1. CuHf2Sb3 [P-4m2]: PBEsol (remark: without LO-TO splitting) highest zone-center phonon frequency 176 cm⁻¹
2. ordered RbIn0.5Ga0.5H2 [Amm2], cell parameters taken from K2InGaH4: PBEsol (remark: doubtful) static dielectric constant 8
3. GaAl2P2As [I-4m2]: PBEsol (remark: doubtful) mean electron effective mass 0.33 electron masses
4. Sr3ZnO4 [I-42m]: HSE06 theoretical smallest direct gap 3.907 eV
5. Cs2PuCl6 (dicesium hexachloroplutonate) [P-3m1], (11-20) in-plane biaxial strain of +0.8%: PBEsol (remark: without LO-TO splitting) highest zone-center phonon frequency 289 cm⁻¹
6. Ba2LaRuO6 [R-3], +1% uniaxial strain along [0001]: PBEsol (remark: not the ground state) largest spin moment on one atom 1.668 μB, energy relative to the unstrained cell 0.469 meV/atom, uniaxial stress, positive in tension 0.964 GPa [expt.: unstrained Ba2LaRuO6 (P-1): ordered moment = 1.96 μB (powder, for Ru, neutron diffraction)]
7. PdCd2 [P-3m1]: vdW-DF3-opt2 lowest optical phonon at the zone centre (negative if imaginary) 60.35 cm⁻¹
8. PbZn3S2Se2 [Pm]: PBEsol static dielectric constant 12
9. SnO2 (tin dioxide) [Pbca]: r2SCAN volume 11 Å³ per atom [expt.: SnO2 (P42/mnm): volume = 11.92 Å³/atom (diffraction)]
10. CsC2 [I4/mmm]: PBEsol volume 28 Å³ per atom
11. Bi7Sb [R3m]: HSE06 formation energy 0.0 eV per atom
12. MgCdSSe [P3m1], at 1.5 GPa: WC hole mass (harmonic mean over directions) 0.491 m_e
13. TaRuCoCu [F-43m]: PBEsol volume 13 Å³ per atom
14. CaCu2S2 [P-3m1]: PBEsol+U theoretical band gap 1.8 eV
15. AuInGe [F-43m]: PBEsol (remark: without LO-TO splitting) highest zone-center phonon frequency 140 cm⁻¹
16. CsRb2InBr3Cl [Pm]: r2SCAN volume 41 Å³ per atom